DFT-r2SCAN run on CdGa4As4Te (space group R3m) finished: lowest optical phonon at the zone centre (negative if imaginary) = 27.00 cm⁻¹
DFT-HSE06 run on Mn2GaC (space group No. 12) finished: net moment = 1.57 μB per atom
PBEsol+SOC run on IrLiIn2 (space group No. 225) finished: volume = 16.8 Å³ per atom [experiment: volume 16.88 Å³/atom (diffraction)]
B1WC run on ordered Al0.5In0.5P0.25As0.25Sb0.5 (space group No. 42) finished: calculated band gap = 1.01 eV
PET-OMat-S (machine-learned potential) run on Al5NAs4 (space group No. 44) (remark: without LO-TO splitting) finished: top optical phonon = 631 cm⁻¹
r2SCAN+D3(BJ)-ATM run on SrCaCdTeO6 (space group No. 8), on the lattice of SrCaMgTeO6 finished: mean electronic relative permittivity = 3.764, long-wavelength refractive index (mean over directions) = 1.940
DFT-r2SCAN run on orthorhombic perovskite SZO (space group No. 62) finished: calculated smallest direct gap = 4.308 eV
LDA+U run on Cu2CoIrS4 (space group Pm) finished: mean electron mass = 0.45 electron masses